(110) rock salt PbSe surface, 15.4 Å film by PBE -> surface energy 0.37 J/m²
cubic Si₄Ge₃C (No. 215), N-on-Ge substitution, 1 in 12 by LDA -> density of states within about 0.4 eV of the Fermi level 0.146 states/eV per atom
YCuOTe (P3m1), (11-20) surface, 8.0 Å film by PBE -> surface energy -0.14 J/m²
GeBiSbSe4, Sn substituting for Sb in a sheet, 1 in 4 by PBE (remark: doubtful: the moment doesn't fit the electron count, so bands are partly filled on this k-mesh) -> net spin moment of the cell 0.778 μB, largest spin moment on one atom 0.071 μB
GeSi3O8 (Cmmm), neutral Si vacancy (site 2 of 2), 24-atom cell by PBEsol (remark: doubtful: the moment doesn't fit the electron count, so bands are partly filled on this k-mesh) -> net spin moment of the cell 3.063 μB, largest spin moment on one atom 0.476 μB
GaAl4 (C2/m), (001) surface, 6.1 Å film by PBEsol -> work function 4.25 eV
trigonal ordered Mg₀.₅Cd₀.₅Te (No. 156), neutral Mg vacancy defect, 36-atom cell, from the pure elements by PET-OMat-S (machine-learned potential) -> formation energy 3.14 eV
tetragonal LiOH (No. 129), nanosheet, 1 layer by r2SCAN+D3(BJ) -> cleavage energy 0.42 J/m²
chalcopyrite CdGeP₂ by PBEsol -> volume 22.1 Å³ per atom; vs experiment: volume = 22.15 Å³/atom (diffraction)
(112̄0) trigonal LiInTe₂ surface (No. 156), 9.2 Å film by PBE -> calculated band gap 1.10 eV; vs experiment: bulk LiInTe2 (tetragonal, I-42d): band gap = 1.5 eV (direct)
(112̄0) rhombohedral BeTiCTe surface (No. 160), 5.0 Å film by PBEsol (remark: doubtful: the cells may differ in a second way, such as a distortion that only some of them made, so their differences needn't come from the stated change) -> ionization energy 4.31 eV
(010) monoclinic ordered In₀.₂₅Ga₀.₅Al₀.₂₅P surface (No. 8), 9.8 Å film by PBEsol -> surface energy 0.73 J/m²